crystal & symmetry & system & experiment & method & remark & result \\
\hline
rhombohedral C1 Si6 Sn1 & R3m & - & - & LDA (VWN) & - & electronic density of states near the Fermi level (within about 0.2 eV) 0.096 states/eV per atom \\
cubic In1 Li2 Pd1 & F$\bar{4}$3m & on the lattice of Li2PdAl & - & DFT-PBE & - & electronic density of states near the Fermi level (within about 0.2 eV) 0.329 states/eV per atom; average Fermi velocity 9.678 10⁵ m/s \\
hexagonal Au1 Ga1 S2 & P$\bar{6}$m2 & - & - & r²SCAN+rVV10 & - & electronic density of states near the Fermi level (within about 0.2 eV) 0.262 states/eV per atom \\
Ba2TiVS6 & P-3m1 & +0.75% biaxial strain in the (11-20) plane & - & DFT (LDA) & doubtful & electronic density of states near the Fermi level (within about 0.2 eV) 0.333 states/eV per atom \\
tetragonal Fe1 O6 Sr2 V1 & P4/mmm & - & - & DFT-PBE & - & electronic density of states near the Fermi level (within about 0.2 eV) 0.271 states/eV per atom; spin polarisation of the electronic states near the Fermi level -33.50 %; maximum atom-resolved spin moment 2.679 μB \\
TaNbC2 & R-3m & +1.5% biaxial strain in the (0001) plane & - & DFT-PBE & - & electronic density of states near the Fermi level (within about 0.2 eV) 0.331 states/eV per atom; average Fermi velocity 7.441 10⁵ m/s \\
tetragonal Br4 Cu3 F2 & I4/mmm & - & - & DFT-PBEsol & - & electronic density of states near the Fermi level (within about 0.2 eV) 0.653 states/eV per atom \\
trigonal B1 P2 Sb1 & P3m1 & - & - & DFT-PBE & - & electronic density of states near the Fermi level (within about 0.2 eV) 0.314 states/eV per atom; average Fermi velocity 4.017 10⁵ m/s \\
cubic double perovskite Ba$_{2}$CdOsO$_{6}$ & - & - & - & WC & - & electronic density of states near the Fermi level (within about 0.2 eV) 0.503 states/eV per atom; spin polarisation of the electronic states near the Fermi level 95.51 %; maximum atom-resolved spin moment 1.033 μB \\
tetragonal Ba2 Bi1 Nb1 O6 & P4/mmm & at 12 GPa & - & PW91 & doubtful & electronic density of states near the Fermi level (within about 0.2 eV) 0.127 states/eV per atom \\
monoclinic CoGe & - & +4.5% biaxial strain in the (001) plane, other dimensions held & - & DFT-PBE & - & electronic density of states near the Fermi level (within about 0.2 eV) 0.709 states/eV per atom; E$_{strain}$ 52.26 meV atom⁻¹; avg. in-plane stress (+ = tension) 12.46 GPa \\
wüstite (FeO) & - & started as I4/mmm & ordered moment 4.03 μB (for Fe, for the composition Fe₀.₉₉O, at 8 K, by neutron diffraction, on a powder) & DFT-PBEsol & - & electronic density of states near the Fermi level (within about 0.2 eV) 0.643 states/eV per atom; average Fermi velocity 3.087 10⁵ m/s; spin polarisation of the electronic states near the Fermi level -92.91 %; maximum atom-resolved spin moment 3.604 μB; total energy with respect to the NaCl-type structure -0.59 meV atom⁻¹ \\
monoclinic Ge2 Ir1 Mo1 & P2$_{1}$ & -0.8% biaxial strain in the (001) plane & - & DFT-r2SCAN & - & electronic density of states near the Fermi level (within about 0.2 eV) 0.585 states/eV per atom \\
B33 HfPt & Cmcm & - & - & DFT-PBE & - & electronic density of states near the Fermi level (within about 0.2 eV) 0.470 states/eV per atom; average Fermi velocity 4.181 10⁵ m/s \\
cubic Au1 Li1 & Pm$\bar{3}$m & on the lattice of LiHg & - & r²SCAN+D3(BJ) & - & electronic density of states near the Fermi level (within about 0.2 eV) 0.210 states/eV per atom; average Fermi velocity 11.69 10⁵ m/s; elastic tensor component C$_{11}$ 17.72 GPa; elastic tensor component C$_{12}$ 25.74 GPa; elastic tensor component C$_{44}$ 26.72 GPa \\
VTaSi2 & Pmm2 & - & - & SCAN & - & electronic density of states near the Fermi level (within about 0.2 eV) 0.491 states/eV per atom; average Fermi velocity 4.568 10⁵ m/s \\